Computed values

FeRhIrAl (#216) by DFT-r2SCAN -> states at Fermi level with spin-orbit coupling 0.53 per eV per atom, cohesive energy with spin-orbit coupling 5.63 eV/atom
diantimony tritelluride (#43) by r²SCAN+rVV10 -> volume 33.4 Å³ per atom; vs observed: Sb2Te3 (R-3m): volume 31.24 Å³/atom (diffraction)
Y₆AsP₃Se₂ (#12) by DFT-r2SCAN -> permittivity at 633 nm (ε1) 6.9, permittivity at 633 nm (ε2) 3.2
La₂InBi₄ (#115) by r²SCAN+rVV10 -> mean Bader basin volume (La) 24.8 Å³, mean Bader basin volume (In) 28.4 Å³, mean Bader basin volume (Bi) 37.7 Å³
PbFeGe₃O₇(OH)₂·H₂O (#11) by r²SCAN+U -> field gradient Vzz (Pb) 9.24 ×10²¹ V/m², field gradient's asymmetry (Pb) 0.27, field gradient Vzz (Fe) 13.8 ×10²¹ V/m², field gradient's asymmetry (Fe) 0.39
HgNiOsO₆ (#149) by r²SCAN+U -> electron effective mass 0.92 electron masses
Fr3Hg2Cl2F5 (I4/mmm) by r²SCAN with spin–orbit coupling -> r2SCAN gap with the coupling 1.81 eV
Pt₄GeSi (#123) by DFT-r2SCAN -> elastic constant (C11) 295 GPa, elastic constant (C12) 215 GPa, elastic constant (C13) 162 GPa, elastic constant (C33) 248 GPa, elastic constant (C44) 56.5 GPa, elastic constant (C66) 158 GPa